Calculated properties

When rhombohedral bismuth triiodide is calculated with r2SCAN+D4, the heat of formation is -0.5 eV atom⁻¹. When it is measured, the formation enthalpy is -150.6 kJ/mol (298.15 K, quoted from Cubicciotti).
When Ca$_{3}$P (Pnma) is calculated with r²SCAN, the heat of formation is -0.8 eV atom⁻¹.
We ran r²SCAN on Ca$_{2}$O$_{6}$PdTi (R3) and found that its heat of formation is -2.5 eV atom⁻¹.
We ran r2SCAN+rVV10 on rubidium dichloroiodide (Pa-3) and found that its heat of formation is -1.3 eV atom⁻¹. In experiments on RbICl2 (Pnma), the formation enthalpy is -491.3 kJ/mol (powder, reaction calorimetry with aqueous silver nitrate).